DFT results

AgH2AlCO5 in Imma, on the lattice of NaH2AlCO5 by HSE06@PBE -> theoretical band gap 4.51 eV
Hf3 N6 Nb1 Ti2 in Amm2 by PET-MAD-S 1.6 (machine-learned potential) -> formation energy -1.82 eV per atom
Al12 Mo1 Nb1 Ti2 in Pmmm, -1.5% biaxial strain in the (100) plane by DFT-PBEsol -> density of states within about 0.4 eV of the Fermi level 0.315 states/eV per atom, energy relative to the unstrained cell 5.898 meV/atom, mean in-plane stress, positive in tension -4.013 GPa
Mg2 Sr1 Tl1 in P4/mmm by PBEsol+D3 -> theoretical band gap 0.00 eV
Ge4 Ni1 Pt2 Ru1 in Pm by DFT-PBE -> theoretical band gap 0.00 eV
Co1 La2 Ni1 Se6 in R-3, +4.5% shear strain between [1-100] and [0001] by DFT-PBE -> magnetic moment 0.07 μB per atom
sulfur in P3121 by GW (G0W0@PBE) -> theoretical band gap 3.06 eV; vs lab value: S (Fddd): band gap 2.5 eV
Al2 C4 Ta1 Ti5 in P3m1, -1.2% biaxial strain in the (0001) plane by PET-OMat-S (machine-learned potential) -> energy relative to the unstrained cell 4.395 meV/atom, mean in-plane stress, positive in tension -4.669 GPa
Co2 Rh1 in I4/mcm, on the lattice of Co2Cu by vdW-DF-C09 -> theoretical band gap 0.00 eV
tetragonal potassium hexachlorostannate, +3% uniaxial strain along [001], other dimensions held by DFT-PBE -> electron effective mass 0.77 electron masses
Cd1 S6 Sn5 in Cmm2 by DFT-HSE06 -> theoretical band gap 0.57 eV
C2 Pt1 Rb2 in P-3m1, on the lattice of Cs2PtC2 by DFT-r2SCAN -> mean distance to the nearest neighbour 2.239 Å, mean distance from the Rb site to its 9 nearest neighbours 3.562 Å
Pt2Ni2SiGe3 in Pm, +3% biaxial strain in the (001) plane by PET-OMat-S (machine-learned potential) -> energy relative to the unstrained cell 15.19 meV/atom, mean in-plane stress, positive in tension 5.214 GPa
Ge5Si9 in R3m, -1.5% uniaxial strain along [0001] by GFN1-xTB (tight binding) -> energy relative to the unstrained cell 2.097 meV/atom, uniaxial stress, positive in tension -1.965 GPa
Cd1 Hf2 O6 Sr1 in Fm-3m by PBE0 -> theoretical smallest direct gap 1.940 eV
HfO2 in P42/nmc by DFT-PBE -> volume 11.3 Å³ per atom; vs lab value: HfO2 (P21/c): volume 11.53 Å³/atom (diffraction)
yttrium tantalate in P21, +0.8% biaxial strain in the (001) plane by DFT-PBEsol -> lattice constant a 5.175 Å, lattice constant b 5.221 Å, lattice constant c 5.303 Å, density 7.813 g/cm³, mean distance to the nearest neighbour 2.040 Å, shortest distance from Y to its first shell of neighbours 2.166 Å; vs lab value: unstrained YTaO4 (phase not stated): density 7.5 g/cm³ (Nb-activated phosphor)
Ba1 Hf1 O7 Sn2 in Imma by DFT-PBEsol -> hole mass (harmonic mean over directions) 1.034 m_e
Ge1 Pt2 in Pnma by DFT-PBE -> density 16.02 g/cm³, mean distance to the nearest neighbour 2.483 Å, lattice constant a 6.762 Å, lattice constant b 3.474 Å, lattice constant c 8.166 Å, mean distance from the Pt site to its 13 nearest neighbours 2.940 Å
B1 sodium bromide by GW (G0W0@PBE) -> theoretical band gap 6.75 eV; vs lab value: band gap 7.5 eV (NaCl structure, approximate value)
Bi1 Li2 S4 Y1 in C2/m by DFT-PBEsol -> volume 20.2 Å³ per atom
luzonite Al0.25Ga0.75As in P-43m by MACE-MPA-0 (machine-learned potential) -> bulk modulus 69 GPa
ordered AlSe0.5S0.5, 2D slab, on the lattice of Ga2SeS by DFT-PBEsol -> ionization energy 6.03 eV
Ga4 Pd4 Sr1 Zr1 in P4mm by DFT-PBE -> volume 18.9 Å³ per atom
Heusler LuAu2In by DFT-PBE -> density of states within about 0.2 eV of the Fermi level 0.419 states/eV per atom, mean Fermi velocity 9.008 10⁵ m/s
Cu3 Mg2 Zn1 in R-3m by SevenNet-0 (machine-learned potential) -> bulk modulus 87 GPa
ordered CdSe0.5Te0.5 in Ima2 by HSE06@PBE -> theoretical band gap 1.00 eV
La1 Ni1 Si1 in I41md, -3% biaxial strain in the (001) plane by DFT-r2SCAN -> density of states within about 0.2 eV of the Fermi level 0.692 states/eV per atom, energy relative to the unstrained cell 18.17 meV/atom, mean in-plane stress, positive in tension -4.707 GPa
GeSi2O6 in C2, +3% uniaxial strain along [100], other dimensions held by rigid-ion Morse (force field) -> lowest optical phonon at the zone centre (negative if imaginary) 121.0 cm⁻¹
Li2TiO3 in Immm by SevenNet-l3i5 (machine-learned potential) -> volume 8.9 Å³ per atom; vs lab value: Li2TiO3 (C2/c): volume 8.86 Å³/atom (diffraction)
BiTaSe4 in P-6m2, -3% biaxial strain in the (0001) plane by DFT (LDA) -> density of states within about 0.2 eV of the Fermi level 0.778 states/eV per atom
ordered In0.2Ga0.8N in I-4 by DFT-PBEsol -> electron effective mass 0.12 electron masses